{"compound": "SnMgCs2Te4", "space_group": "I-42m", "method": "DFT (r2SCAN)", "atomic volume [Å³/atom]": 40.3}
{"compound": "C6H4Br2O2Se", "space_group": "Pc", "system": "at 0.5 GPa", "experiment": "C6H4Br2O2Se (Pc) at ambient pressure: volume = 13.96 Å³/atom (120 K, diffraction)", "method": "r²SCAN+D3(BJ)", "atomic volume [Å³/atom]": 13.3}
{"compound": "SnAlSb", "space_group": "P-3m1", "method": "DFT (PBEsol)", "atomic volume [Å³/atom]": 31.4}
{"compound": "TaSe2", "space_group": "R3m", "system": "6 GPa", "experiment": "TaSe2 (P63/mmc) at ambient pressure: volume = 21.67 Å³/atom (diffraction)", "method": "r²SCAN+D3(BJ)", "atomic volume [Å³/atom]": 20.0}
{"compound": "Ag4TeSe2", "space_group": "P1", "system": "under uniaxial strain of +2% in the [100] direction", "method": "DFT (PBEsol)", "atomic volume [Å³/atom]": 22.2}
{"compound": "SbInF6", "space_group": "R-3", "method": "DFT (r2SCAN)", "atomic volume [Å³/atom]": 16.0}
{"compound": "IrFe3", "space_group": "P4/mmm", "system": "(001)-plane biaxial strain: +1.2%", "method": "PET-OMat-S (machine-learned potential)", "atomic volume [Å³/atom]": 12.9}
{"compound": "MnFeIr2Co2In2", "space_group": "P-4m2", "system": "P-4m2 order with 100% unlike pairs", "method": "SevenNet-0 (machine-learned potential)", "atomic volume [Å³/atom]": 14.6}
{"compound": "V7Ta", "space_group": "I4/mmm", "system": "4 GPa", "method": "DFT (r2SCAN)", "atomic volume [Å³/atom]": 13.6}
{"compound": "Ti3TaC2Ge2", "space_group": "Pmm2", "system": "under uniaxial strain of -0.8% in the [001] direction", "method": "PET-OMAD-S (machine-learned potential)", "atomic volume [Å³/atom]": 13.9}
{"compound": "Nb3FeCu", "space_group": "Fmmm", "system": "-1.5% biaxial strain in the (001) plane", "method": "DFT (r2SCAN)", "atomic volume [Å³/atom]": 15.7}
{"compound": "FeMn3Sc2", "space_group": "P63/mmc", "method": "SevenNet-l3i5 (machine-learned potential)", "atomic volume [Å³/atom]": 14.1}
{"compound": "Ni2NbMg", "space_group": "Fm-3m", "method": "DFT (r2SCAN)", "atomic volume [Å³/atom]": 13.9}
{"compound": "AlSb", "space_group": "R-3m", "system": "4 GPa", "experiment": "AlSb (F-43m) at ambient pressure: volume = 28.86 Å³/atom (diffraction)", "method": "DFT (LDA)", "atomic volume [Å³/atom]": 20.9}
{"compound": "A15 AuV3", "space_group": "Pm-3n", "experiment": "AuV3 (Pm-3m): volume = 15.57 Å³/atom (diffraction)", "method": "DFT (r2SCAN)", "atomic volume [Å³/atom]": 14.2}
{"compound": "SnGe3STeSe2", "space_group": "Pm", "system": "Pm-type order, 46% pairs of dissimilar atoms", "method": "DFT (PBEsol)", "atomic volume [Å³/atom]": 23.4}
{"compound": "BiSc2LiO6", "space_group": "R3", "system": "(0001)-plane biaxial strain: -1.5%", "method": "r²SCAN+rVV10+SOC", "atomic volume [Å³/atom]": 11.6}
{"compound": "Bi4CuPd3Sr2", "space_group": "P-4m2", "method": "hybrid DFT (HSE06)", "atomic volume [Å³/atom]": 25.3}
{"compound": "SiTe2", "space_group": "Pa-3", "system": "under uniaxial strain of +0.8% in the [111] direction", "method": "hybrid DFT (HSE06)", "atomic volume [Å³/atom]": 25.4}
{"compound": "Np2Rh2In", "space_group": "P4/mbm", "method": "optPBE-vdW", "atomic volume [Å³/atom]": 21.2}
{"compound": "Ni5CoFe6", "space_group": "P2/m", "system": "3 GPa", "method": "PET-OMat-S (machine-learned potential)", "atomic volume [Å³/atom]": 10.4}
{"compound": "SnBr2", "space_group": "Pnma", "system": "under uniaxial strain of -3% in the [001] direction", "method": "rev-vdW-DF2", "atomic volume [Å³/atom]": 30.8}
{"compound": "PdZr3Hf3Sb2", "space_group": "P-62m", "system": "(0001)-plane biaxial strain: +4.5%", "method": "DFT (PBEsol)", "atomic volume [Å³/atom]": 22.0}
{"compound": "Fe4Co2PdNi", "space_group": "Amm2", "method": "PET-OMat-S (machine-learned potential)", "atomic volume [Å³/atom]": 12.1}